Simulation summary

CoPtPdCu in P4mm, parallel spins
functional: rev-vdW-DF2
magnetic moment: 0.62 Bohr magnetons per atom

beta-MnB, parallel spins
functional: r2SCAN
magnetic moment: 1.02 Bohr magnetons per atom
experiment: MnB (Pnma): saturation moment per atom 0.9182 μB (powder, magnetometry)

Co<sub>4</sub>PdCu in P-6, +1.6% [11-20] uniaxial strain
functional: WC
magnetic moment: 1.18 Bohr magnetons per atom

Ir<sub>7</sub>Ni in Fm-3m, +3% [110] uniaxial strain
functional: PBEsol
magnetic moment: 0.25 Bohr magnetons per atom

MnFe2PdNi2 in Pmmm, at 1.5 GPa
functional: PBEsol
magnetic moment: 0.00 Bohr magnetons per atom

Fe<sub>3</sub>Ni<sub>2</sub> in P-3m1
functional: mBEEF
magnetic moment: 2.08 Bohr magnetons per atom
experiment: Fe0.6Ni0.4 (alloy, Fm-3m): saturation moment per atom 1.8 μB (experimental value quoted from Swartzendruber et al.)

NpIr<sub>2</sub> in R-3m
functional: PBEsol+SOC
magnetic moment: 0.00 Bohr magnetons per atom

MnReB<sub>8</sub> in P2/m, at the lattice parameters of MnFeB<sub>8</sub>
functional: HSEsol
magnetic moment: 0.06 Bohr magnetons per atom

Cs2CuF4 in I4/mmm
functional: r²SCAN+SOC
magnetic moment: 0.14 Bohr magnetons per atom

HfMoSn<sub>2</sub>Se<sub>8</sub> in C2/m, -2.25% equibiaxial strain in (010)
functional: r²SCAN-L
magnetic moment: 0.00 Bohr magnetons per atom

Sn<sub>2</sub>CoN<sub>2</sub> in I4/mmm
functional: PBEsol
remark: doubtful
magnetic moment: 0.32 Bohr magnetons per atom

ordered CdMnS<sub>0.5</sub>Se<sub>1.5</sub> in P1, -1.2% [001] uniaxial strain
functional: CAM-B3LYP
magnetic moment: 0.00 Bohr magnetons per atom

CoMn<sub>2</sub>NbO<sub>6</sub> in P1
functional: r²SCAN+rVV10
magnetic moment: 0.20 Bohr magnetons per atom

BaNiS<sub>2</sub>O<sub>8</sub> in R-3
functional: MS0
magnetic moment: 0.17 Bohr magnetons per atom

Magnéli phase V<sub>9</sub>O<sub>17</sub>, +1.5% equibiaxial strain in (001)
functional: r²SCAN+SOC
magnetic moment: 0.42 Bohr magnetons per atom

CsRb<sub>2</sub>IrO<sub>4</sub> in I-4m2
functional: PBEsol+SOC
magnetic moment: 0.22 Bohr magnetons per atom

Mn<sub>5</sub>B<sub>2</sub> in C2/c, +2% [010] uniaxial strain
functional: HSE06
remark: doubtful: the result may owe much to the strain of another method's geometry
magnetic moment: 2.12 Bohr magnetons per atom

VW<sub>4</sub>S<sub>6</sub>Se<sub>4</sub> in P3m1
functional: optB88-vdW
magnetic moment: 0.04 Bohr magnetons per atom

TiTa<sub>2</sub>CrN<sub>4</sub> in R3m
functional: r2SCAN
magnetic moment: 0.26 Bohr magnetons per atom

α-oxygen (O), +1% [010] uniaxial strain
functional: PBEsol+SOC
remark: doubtful: a reported test of magnetic order or of stability may not show what is said of it
magnetic moment: 1.00 Bohr magnetons per atom

HoPo in I4/mmm, +3% equibiaxial strain in (001)
functional: MS-PBEl
magnetic moment: 0.00 Bohr magnetons per atom

Co<sub>4</sub>Ni in Immm, +2% (100) biaxial strain, out-of-plane dimension fixed
functional: PBEsol
magnetic moment: 1.43 Bohr magnetons per atom

Fe3CoAl4 in P4/mmm, at 2 GPa
functional: rMS-RPBEl
magnetic moment: 0.22 Bohr magnetons per atom

Mn<sub>3</sub>P<sub>4</sub> in Immm
functional: r2SCAN
magnetic moment: 1.25 Bohr magnetons per atom

NdAuAl in P-62m, at the lattice parameters of NdCuAl
functional: LDA+U+SOC
magnetic moment: 1.20 Bohr magnetons per atom

UFeGa in P-62m
functional: PBEsol
magnetic moment: 0.15 Bohr magnetons per atom

Fe<sub>5</sub>Ni<sub>4</sub>Si<sub>3</sub> in Imm2, ordered, space group Imm2, 83% unlike pairs
functional: r2SCAN
magnetic moment: 0.99 Bohr magnetons per atom

VReFe<sub>4</sub> in F-43m
functional: PBEsol+SOC
magnetic moment: 0.94 Bohr magnetons per atom

NiPt in Amm2, +1% uniaxial strain along [001], other dimensions held
functional: PBEsol
magnetic moment: 0.55 Bohr magnetons per atom
experiment: unstrained NiPt (disordered, Fm-3m): saturation moment per atom 0.25 μB (disordered, vibrating sample magnetometer)

AsNiO<sub>3</sub> in Pnma
functional: r2SCAN
remark: not the ground state
magnetic moment: 0.28 Bohr magnetons per atom

BaY2FeO6 in R-3
functional: rSCAN
magnetic moment: 0.40 Bohr magnetons per atom

HfMnCoRh in F-43m
functional: LAK
magnetic moment: 1.25 Bohr magnetons per atom